First-principles data

compound & space group & functional & remark & calculated E$_g$ [eV] & observed \\
\hline
ordered HgI$_{1.5}$Cl$_{0.5}$ & No. 25 & r2SCAN+rVV10 & - & 1.3 & - \\
PdGeO$_4$ & No. 12 & HSE06 & - & 3.1 & - \\
brannerite PuTi$_2$O$_6$ & - & HSE06 & - & 3.0 & - \\
KPm$_2$AgS$_4$ & No. 63 & HSE06 & 4f levels left out & 2.1 & - \\
Li$_8$Sb$_2$Te & No. 71 & HSE06 & - & 1.4 & - \\
CoGeAs & No. 14 & r2SCAN & - & 0.0 & - \\
V$_5$Se$_4$S$_4$ & No. 12 & HSE06 & - & 0.6 & - \\
CrTi$_3$Te$_6$ & No. 148 & HSE06 & - & 0.0 & - \\
Ag$_2$AuAsSe$_4$ & No. 82 & r2SCAN+rVV10 & - & 0.0 & - \\
Cs3RbH4 & I4/mmm & HSE06 & - & 3.1 & - \\
TlMgVBr$_6$ & No. 5 & r2SCAN+U+rVV10 & - & 1.2 & - \\
CaMgIn$_2$Cl$_6$ & No. 148 & HSE06 & - & 4.4 & - \\
In$_3$IBr$_2$ & No. 139 & r2SCAN+rVV10 & - & 0.9 & - \\
Nd3MnAlS7 & P6_3 & HSE06 & 4f levels left out & 2.9 & - \\
RbV3O6(SeO3)2 & P63 & r2SCAN & - & 2.8 & - \\
C$_9$H$_{13}$Cl$_2$N$_3$O & No. 2 & HSE06 & - & 2.8 & - \\
LaPt$_2$Al$_3$ & No. 191 & r2SCAN & - & 0.0 & - \\
RbMn$_2$Br$_6$ & No. 12 & HSE06 & - & 0.7 & - \\
BaSr$_2$UO$_6$ & No. 7 & HSE06 & - & 4.2 & - \\
FrK2F3 & P-3m1 & HSE06 & - & 7.1 & - \\
CsRbAuBr & R3m & HSE06 & - & 3.4 & - \\
KAgPuSeS$_2$ & No. 11 & r2SCAN+rVV10 & - & 0.0 & - \\
ilmenite CdTiO$_3$ & No. 148 & HSE06 & - & 4.7 & CdTiO3 (R-3): band gap 4.03 eV (film, 174.85 nm, UV-Vis transmission) \\
Pa$_2$OF$_8$ & No. 12 & HSE06 & - & 5.5 & - \\
YbNbO4 & C2/c & HSE06 & - & 4.5 & optical gap 4.9 eV (from a fit with excitons, not a Tauc plot, at room temperature, by diffuse reflectance, on a powder) \\
Ni$_5$Pt$_7$ & No. 65 & r2SCAN & - & 0.0 & - \\
Mg$_3$Zr & No. 123 & r2SCAN & - & 0.0 & - \\
YAuS$_2$ & No. 62 & HSE06 & - & 3.0 & - \\
Ti$_2$VTe$_4$ & No. 12 & HSE06 & - & 0.1 & - \\
Sr2InGaN & P21/m & HSE06 & - & 0.0 & - \\
Ca$_{11}$SnSb$_9$ & No. 45 & HSE06 & - & 0.0 & - \\
CsRbPdF$_4$ & No. 47 & HSE06 & - & 4.0 & - \\